Computed values

[DFT-PBEsol] sanmartinite (ZnWO4), uniaxial [010] strain of +1%: mean atomic volume = 10.9 A^3/atom [expt.: unstrained ZnWO4 (P2/c): volume = 11.03 Å³/atom (diffraction)]
[PET-OMAD-S+D3(BJ) (machine-learned potential)] monoclinic Bi3SbSe2Te4 (Pm): mean atomic volume = 29.4 A^3/atom